When TiNbCo6 (space group P4/mmm) is calculated with PET-OMat-S (machine-learned potential), the bulk modulus K is 199 GPa.

When face-centered cubic Ti is calculated with EAM (force field), the bulk modulus K is 99 GPa. In the lab, Ti (P63/mmc) shows a bulk modulus of 105.1 GPa (300 K).

When Nb2CoGaS2 (space group Pm) is calculated with PET-OMat-S (machine-learned potential), the bulk modulus K is 136 GPa.

We ran AM05 on trigonal Cu2InGaO4 (space group P-3m1, no. 164) and found that its bulk modulus K is 142 GPa.

When trigonal CSi2 (space group P-3m1, no. 164) is calculated with PET-MAD-S 1.6 (machine-learned potential), the bulk modulus K is 133 GPa.

When rhombohedral Sn6GeSi9 (space group R3m, no. 160) is calculated with PET-MAD-S 1.6 (machine-learned potential), the bulk modulus K is 62 GPa.

We ran DFT (PBEsol) on double perovskite Ba2YTaO6 (space group Fm-3m, no. 225) and found that its bulk modulus K is 150 GPa. In the lab, Ba2YTaO6 (Fm-3m) shows a bulk modulus of 157 GPa (powder, synchrotron X-ray diffraction in a diamond anvil cell).

When monoclinic Mg10GeBi (space group C2, no. 5) is calculated with SevenNet-0 (machine-learned potential), the bulk modulus K is 38 GPa.